First-principles data

- hexagonal RbRhPb3 (space group P63/mmc, No. 194): r2SCAN+rVV10 bulk modulus 31 GPa
- tetragonal KCuO (space group I4/mmm, No. 139): r2SCAN+rVV10 bulk modulus 38 GPa
- rhombohedral Al3CrO6 (space group R-3, No. 148): DFT-PBE bulk modulus 225 GPa
- orthorhombic NiCoAlO4 (space group Imma, No. 74): r2SCAN+U bulk modulus 217 GPa
- rhombohedral ordered Cs1.5Rb0.5O (space group R3m, No. 160): r2SCAN+rVV10 bulk modulus 14 GPa
- orthorhombic Ni2Ga (space group Pnma, No. 62), no spin: DFT-r2SCAN bulk modulus 192 GPa
- tetragonal OsBeGe (space group I4mm, No. 107): DFT-r2SCAN bulk modulus 229 GPa
- hexagonal KZnN (space group P63/mmc, No. 194): r2SCAN+rVV10 bulk modulus 71 GPa
- PdSe2 (space group Pa-3): DFT-r2SCAN bulk modulus 91 GPa
- trigonal Li2ZrF6 (space group P-31m, No. 162): r2SCAN+rVV10 bulk modulus 70 GPa
- Cu2SO4 (space group Fddd): r2SCAN+rVV10 bulk modulus 72 GPa
- hexagonal YAuTl (space group P-62m, No. 189): DFT-r2SCAN bulk modulus 86 GPa
- monoclinic UBr2Cl (space group P21/m, No. 11): r2SCAN+rVV10 bulk modulus 37 GPa
- hexagonal GdNi4B (space group P6/mmm, No. 191): DFT-r2SCAN bulk modulus 171 GPa
- cubic Be5Al (space group F-43m, No. 216): DFT-r2SCAN bulk modulus 118 GPa
- orthorhombic BeFe2O4 (space group Pnma, No. 62): r2SCAN+U bulk modulus 205 GPa
- stetindite (CeSiO4): r2SCAN+U bulk modulus 169 GPa; vs observed: bulk modulus 171 GPa (zircon, powder, 300 K, high-pressure synchrotron XRD)
- WReB (space group Ima2): DFT-r2SCAN bulk modulus 376 GPa
- cubic perovskite KUO3: r2SCAN+U bulk modulus 146 GPa
- orthorhombic V4IrPtB4 (space group Immm, No. 71): DFT-r2SCAN bulk modulus 271 GPa
- TmCoO3 (space group Pnma): DFT-PBE bulk modulus 205 GPa
- orthorhombic NiAl3 (space group Cmcm, No. 63): DFT-r2SCAN bulk modulus 120 GPa
- tetragonal LaNiC2 (space group I41md, No. 109): DFT-r2SCAN bulk modulus 134 GPa
- Sc2RuB6 (space group P6/mmm): DFT-PBE bulk modulus 221 GPa
- Pd6PtZn2Tl (space group Cmmm): DFT-r2SCAN bulk modulus 161 GPa
- MgCl2 (space group Pa-3): r2SCAN+rVV10 bulk modulus 57 GPa
- ScFeInAl4 (space group P4/mmm): DFT-r2SCAN bulk modulus 91 GPa
- CaB4 (space group P4/mbm): DFT-PBE bulk modulus 144 GPa
- rock-salt EuSe: DFT-r2SCAN bulk modulus 46 GPa; vs observed: bulk modulus 48 GPa (cubic)
- hexagonal YMgTl (space group P-62m, No. 189): DFT-PBE bulk modulus 54 GPa
- hexagonal MgCoNi2B2 (space group P6222, No. 180): DFT-r2SCAN bulk modulus 212 GPa
- trigonal CsSiIO6 (space group P312, No. 149): r2SCAN+rVV10 bulk modulus 72 GPa